According to DFT-LDA, tetragonal Pt3Ni3As2 (space group No. 115) has a theoretical Eg of 0.00 eV. At the GGA-PBE level, rhombohedral GaAl3O6 (space group No. 146) (+2.4% equibiaxial strain in (0001), other strain components zero) shows an average nearest-neighbor distance of 1.921 Å, a shortest bond length from Al to its first coordination sphere of 1.913 Å and a longest Al–X distance (X = first-shell neighbor) of 2.035 Å. According to GGA-PBEsol, trigonal Au2CuSn3 (space group No. 164) ([1-100] axis strained uniaxially by +1%) has an average strain perpendicular to the loading direction of -0.374 %. According to r²SCAN, CuPt-ordered GaAlAs2 (space group R3m) (at 1.5 GPa) has a relative volume change of -1.923 %. According to GGA-PBEsol, WPN3 (space group Amm2) (-1% biaxial strain in the (010) plane) has a lattice parameter along the a axis of 2.728 Å, a unit-cell edge length b of 5.384 Å, a lattice parameter c of 8.965 Å, a density of 6.478 g/cm3, an average nearest-neighbor distance of 1.703 Å and a shortest bond length from W to its first coordination sphere of 1.998 Å. At the GGA-PBEsol level, tetragonal Au2In (space group No. 139) (remark: doubtful) shows a mean Fermi speed of 11.06 10⁵ m/s. According to GGA-PBE, trigonal Zr2HfO6 (space group No. 164) (at 10 GPa) has a lowest zone-center optical phonon frequency (negative if imaginary) of 98.64 cm^-1. According to GGA-PBEsol, cubic CsRbNaScF6 (space group No. 216) has an average volume per atom of 16.4 Å³ per atom. At the r²SCAN level, monoclinic TaNb2CN2 (space group No. 12) (at 12 GPa) shows an average DOS within approximately ±0.4 eV of the Fermi level of 0.394 states/eV per atom. At the r²SCAN level, tetragonal Ga3As2Sb (space group No. 119) shows a density of 5.383 g/cm3, an average nearest-neighbor distance of 2.503 Å, a lattice parameter along the a axis of 4.130 Å, a lattice parameter c of 17.39 Å and an average distance from the Ga site to its 4 nearest neighbors of 2.524 Å. At the HSE06@PBE level, trigonal CdZnS2 (space group No. 156) ([1-100] axis strained uniaxially by +1.5%) shows a theoretical Eg of 2.23 eV. According to HSEsol, Pb4SnTe5 (space group I4/mmm) has a theoretical Eg of 0.69 eV. As measured, Pb0.8Sn0.2Te (alloy, Fm-3m) has a band gap of 0.21 eV (300 K, p-type, near-surface region, from extrapolation of capacitance curve, electrolyte capacitance-voltage). According to PBE+D3(BJ), trigonal Cu2CdSnO4 (space group No. 164) (at 5 GPa) has a magnetization M of 0.08 Bohr magnetons per atom. At the PET-OMAD-S (machine-learned potential) level, Au2PbPSb (space group Amm2) (+3.6% uniaxial strain along [010]) shows an average volume per atom of 25.7 Å³ per atom. At the revPBE level, monoclinic CoNiSi4 (space group No. 12) ([001] axis strained uniaxially by -1.5%) shows an average DOS within approximately ±0.4 eV of the Fermi level of 0.197 states/eV per atom. At the r²SCAN level, rhombohedral SnSi6C7 (space group No. 160) (+2% equibiaxial strain in (0001), other strain components zero) shows a harmonic mean of the directional hole effective masses of 0.614 m_0, an energy difference ΔE with respect to the unstrained lattice of 14.63 meV per atom and an average of the two in-plane principal stresses (tension taken as positive) of 10.22 GPa. According to MACE-MPA-0 (machine-learned potential), cubic scandium nitride (ScN) (space group No. 225) ([111] axis strained uniaxially by +2%) has an average volume per atom of 11.7 Å³ per atom. In the lab, unstrained ScN (Fm-3m) shows a volume of 10.94 Å³/atom (diffraction). According to r²SCAN, trigonal Al2NP (space group No. 156) (biaxial ε∥ = +1%, (0001) plane) has a relative change in the (0001) interplanar spacing of -0.496 %. At the GGA-PBEsol level, fcc tin shows an average DOS within approximately ±0.2 eV of the Fermi level of 0.536 states/eV per atom. At the r²SCAN level, orthorhombic Tl2NiF5 (space group No. 63) shows a largest atomic spin magnetic moment of 1.630 Bohr magnetons. According to GGA-PBE, rocksalt indium nitride (space group No. 225) (in the HfN lattice) has a ν (Hill average) of 0.285, a polycrystalline longitudinal elastic wave velocity vl of 6.938 km/s, a transverse wave speed cT in a polycrystalline solid of 3.804 km/s and a θD^el of 557.0 K. Experiment gives unstrained InN (wurtzite, P63mc) a Debye temperature of 660 K (calorimetric, calorimetry). At the DFT-LDA level, rhombohedral HgGeSbBi (space group No. 160) shows a ΔEf of 0.24 eV per atom. At the GGA-PBEsol level, orthorhombic Pb2ZrSnO6 (space group No. 38) (biaxial ε∥ = -2%, (001) plane) shows an average volume per atom of 13.8 Å³ per atom. According to GGA-PBEsol, monoclinic Ta4Ru2N3 (space group No. 12) (biaxial ε∥ = -0.75%, (001) plane) has an average DOS within approximately ±0.2 eV of the Fermi level of 0.615 states/eV per atom, an energy difference ΔE with respect to the unstrained lattice of 1.816 meV per atom and an average of the two in-plane principal stresses (tension taken as positive) of -2.899 GPa. At the GGA-PBEsol level, cubic Y4MgZnS8 (space group No. 216) ([111] axis strained uniaxially by +0.75%) shows an energy difference ΔE with respect to the unstrained lattice of 0.318 meV per atom and a σ (uniaxial, tension positive) of 0.628 GPa. At the r2SCAN+rVV10 level, orthorhombic Ti3NbSi2Ge2 (space group No. 47) (at 8 GPa) shows an average DOS within approximately ±0.2 eV of the Fermi level of 0.526 states/eV per atom. At the GGA-PBE level, rhombohedral AlBAsSb (space group No. 160) shows an elastic tensor component C13 of 32.20 GPa, an elastic tensor component C33 of 179.9 GPa, an elastic tensor component C44 of 43.63 GPa, a ν (Hill average) of 0.219, a Vickers hardness (empirical model) of 8.001 GPa and a polycrystalline longitudinal elastic wave velocity vl of 5.660 km/s. According to r²SCAN, triclinic K4PbO4 (space group No. 2) (at 1.5 GPa) has a lattice parameter along the a axis of 6.521 Å, a unit-cell edge length b of 6.519 Å, a lattice parameter c of 9.725 Å, a density of 3.932 g/cm3, an average nearest-neighbor distance of 2.323 Å and a shortest bond length from O to its first coordination sphere of 2.071 Å. When K4PbO4 (P-1) is measured, a = 6.586, b = 6.584, c = 9.866 Å (diffraction, on the paper's own axes). At the GGA-PBEsol level, orthorhombic CoCuAl (space group No. 47) shows a ΔEf of 0.27 eV per atom. At the r²SCAN level, trigonal Pt2Pd3Ge2Si3 (space group No. 156) (at 5 GPa) shows a lattice parameter along the a axis of 3.632 Å, a lattice parameter c of 14.23 Å, a density of 9.589 g/cm3, an average nearest-neighbor distance of 2.437 Å, a shortest bond length from Si to its first coordination sphere of 2.303 Å and a longest Si–X distance (X = first-shell neighbor) of 2.807 Å. According to GGA-PBEsol, SnGeSi2O8 (space group Immm) (at 12 GPa) has a static dielectric constant of 12.2. At the GGA-PBE level, cubic Pb2HfZrO6 (space group No. 225) shows a lowest zone-center optical phonon frequency (negative if imaginary) of -166.9 cm^-1.